Formula  Symmetry  System  Method  Remark  Result  lab value
NbMoS2Se2  P3m1  -  rev-vdW-DF2  -  near-Fermi-level density of states (DOS, window half-width ≈ 0.4 eV) 0.408 states/eV per atom  -
Sc5ZrIn4  P4/mmm  (101) surface, 9.7 Å film  HSE06  -  calculated VBM–CBM gap 0.00 eV  -
scandium gallium nitride (Sc6GaN7)  I4/mmm  Mg-for-Sc substitution (site 1 of 3), Mg doping level: 8.33%  r2SCAN  -  cell length a 3.157 Å; c-axis length 31.11 Å; avg. dopant–NN distance (6 neighbors) 2.223 Å; relative change in volume per atom -0.615 %  -
wolframite nickel tungsten oxide  -  -  optB88-vdW  not the ground state  calculated largest spacing between adjacent energy levels near the Fermi level 0.638 eV; calculated E_LUMO − E_HOMO 0.638 eV  optical gap 3.0 eV (from a Tauc plot that assumes an indirect gap, at room temperature, by optical absorption, on a platelet of compacted powder)
lanthanum yttrium lutetium oxide (La2YLuO6)  R3  neutral Lu self-interstitial, 30-atom host supercell  PBEsol  -  calculated E_LUMO − E_HOMO 0.000 eV  -
hexalithium uranate(10-11) surface  R-3m  5.2 Å thick layer  HSE06  -  surface energy γ 0.48 J/m^2  -
In6CPN  P-1  -  PBEsol  -  atomic volume 19.1 Å³ per atom  -
In3GaP3Sb  Amm2  -  PBEsol  -  atomic volume 26.1 Å³ per atom  -
ZrTiSn intermetallic  I4/mmm  (001) surface plane, 7.8 Å thick layer  PBEsol  -  near-Fermi-level density of states (DOS, window half-width ≈ 0.2 eV) 1.359 states/eV per atom; spin polarization near E_F -12.38 %; largest atomic spin magnetic moment 0.305 Bohr magnetons  -
Na2CdSTe  P3m1  Hg-for-Cd substitution, 1 in every 9 substituted  r2SCAN  -  ΔE_sub 0.83 eV  -
indium gallium telluride (InGaTe3)  C2  (100) surface plane, 6.4 Å thick layer  HSE06  -  ionization potential (IP) 5.81 eV  -
ZrCu2Zn intermetallic  Fm-3m  neutral antisite Zr on the Zn sublattice, 32-atom supercell, referenced to the pure elements  PET-OMat-S (machine-learned potential)  -  defect formation energy 1.45 eV  -
titanium gallium nitride (Ti3GaN)  P4/mbm  (101) surface plane, 13.5 Å thick layer  HSE06  doubtful: it includes the strain energy of another functional's geometry  surface energy γ 2.33 J/m^2  -
Sc5Ru4Ga intermetallic  P4/mmm  (101) surface plane, 9.4 Å thick layer  PBEsol  -  electron work function 3.70 eV  -
RuPb2 intermetallic  P4/mmm  -  HSE06  -  atomic volume 23.6 Å³ per atom  -
rubidium actinium osmium oxide (Rb2AcOsO6)  Fm-3m  (110) surface plane, 12.3 Å thick layer  r2SCAN  -  surface energy γ 0.84 J/m^2  -
CaAu4Cd2 intermetallic  I4/mmm  Pt-for-Au substitution, 1 in every 16 substituted  r2SCAN  -  cell length a 7.138 Å; c-axis length 5.551 Å; avg. dopant–NN distance (11 neighbors) 2.971 Å; relative change in volume per atom -0.531 %  -
KAsSe2  Cc  S-for-Se substitution (site 2 of 4), 1 in every 16 substituted  PET-OMat-S (machine-learned potential)  -  ΔE_sub -0.07 eV  -
TaNbWMo intermetallic  F-43m  -  r2SCAN  -  near-Fermi-level density of states (DOS, window half-width ≈ 0.2 eV) 0.644 states/eV per atom; mean Fermi speed 7.339 10⁵ m/s  -
gadolinium palladium silicide (GdPd2Si2)  Fmmm  -  HISS  -  atomic volume 17.1 Å³ per atom  -
Sr2Hf3S8  C2/m  -  OFR2  -  calculated largest spacing between adjacent energy levels near the Fermi level 1.822 eV; calculated E_LUMO − E_HOMO 1.822 eV  -
CsKCdSn intermetallic  Amm2  neutral missing Sn atom (site 1 of 2), 32-atom supercell, referenced to the pure elements  SevenNet-l3i5 (machine-learned potential)  -  defect formation energy 0.85 eV  -
CaCu2S2  P-3m1  (11-20) surface, 3.8 Å film  HSE06  -  surface energy γ 0.54 J/m^2  -
MgLaCuZn intermetallic  F-43m  (110) surface plane, 7.3 Å thick layer  vdW-DF  doubtful: it includes the strain energy of another functional's geometry  surface energy γ 1.05 J/m^2  -
PdZn3  I4/mmm  neutral Zn-on-Pd antisite, 36-atom cell  r²SCAN+D3(BJ)  -  near-Fermi-level density of states (DOS, window half-width ≈ 0.4 eV) 0.191 states/eV per atom  -
MgCd2Hg2Te5  R3m  (11-20) surface, 9.2 Å film  MS1  -  EA 4.00 eV  -
Rh4Co  I4/mmm  -  MACE-MPA-0 (machine-learned potential)  -  atomic volume 13.7 Å³ per atom  -
Ni2MnFe intermetallic  C2  -  PBEsol  doubtful  calculated density 8.852 g/cm^3; average distance from each atom to its closest neighbor 2.450 Å; cell length a 8.619 Å; lattice parameter b 4.943 Å; c-axis length 7.408 Å; β (conventional cell) 125.5 deg  -
rubidium sodium yttrium chloride (Rb2NaYCl6)  Fm-3m  -  r2SCAN  -  atomic volume 29.9 Å³ per atom  -
magnesium lead selenide (MgPb4Se5)  C2/m  (100) surface plane, 6.1 Å thick layer  PBEsol  -  EA 3.56 eV  -
FeNi4 intermetallic  -  film, in (100) orientation,, ~7 Å thick ({211} of the parent cubic lattice), outermost Ni replaced by Pt  PBEsol  -  total magnetic moment per atom 0.99 μB per atom  -
Pb3Hg3SeS5  Cm  -  MS0  doubtful: it includes the strain energy of another functional's geometry  enthalpy of formation -0.25 eV/atom  -